Calculations on the (11-20) surface of BaO (space group P63/mmc) (ending in BaO over BaO, from the bulk band edges) with HSE yield an ionization potential of 3.41 eV. Experiment gives BaO (Fm-3m) an ionisation energy of 5 eV (photoemission threshold). Calculations on the (10-2) facet of strontium tungsten oxide Sr3W2O9 (space group C2/c) (O termination above O, from the bulk band edges) with r²SCAN yield an ionization potential of 7.01 eV. With r²SCAN, we obtain for the (010) facet of gallium niobium oxide GaNbO4 (space group C2/m) (GaNbO4 termination above GaNbO4, from the bulk band edges) an ionization potential of 7.46 eV. Calculations on the (01-11) facet of barium hafnium tin oxide Ba3HfSn2O9 (space group P-3m1) (Ba3O3 termination above HfSn2O6, from the bulk band edges) with HSE yield an ionization potential of 4.76 eV. With HSE, we obtain for the (11-20) facet of SrGe7P12 (space group R-3) (P termination above P and SrGe, from the bulk band edges) an ionization potential of 5.32 eV. With r²SCAN, we obtain for the (011) facet of strontium tin oxide SrSnO3 (space group Imma) (a half-occupied layer of O termination above Sn, from the bulk band edges) an ionization potential of 7.55 eV. As measured, SrSnO3 (Pnma) has an ionisation energy of 7.923 eV (film, 11 nm, in situ UPS). Calculations on the (110) facet of CuGaTeSe (space group Cc) (Cu termination above Te, from the bulk band edges) with r2SCAN+rVV10 yield an ionization potential of 4.74 eV. Calculations on the (011) facet of SiO2 (space group Ibam) (O termination above Si, from the bulk band edges) with r²SCAN yield an ionization potential of 9.74 eV. In the lab, SiO2 (amorphous) shows an ionisation energy of 9.4 eV. With r2SCAN+rVV10, we obtain for the (010) surface of K3AsS4 (space group Pnma) (ending in K over S, from the bulk band edges) an ionization potential of 4.23 eV. With r²SCAN, we obtain for the (110) facet of lanthanum gadolinium oxide La15GdO24 (space group C2) (LaO2 termination above La3O4, from the bulk band edges) an ionization potential of 4.35 eV. Calculations on the (210) facet of cadmium beryllium selenide Cd3BeSe4 (space group P-43m) (a half-occupied layer of Cd termination above Se, from the bulk band edges) with HSE yield an ionization potential of 6.33 eV. With r2SCAN+U+rVV10, we obtain for the (100) facet of cesium manganese bromide Cs2MnBr4 (space group Pnma) (Cs termination above Br and Cs, from the bulk band edges) an ionization potential of 5.22 eV.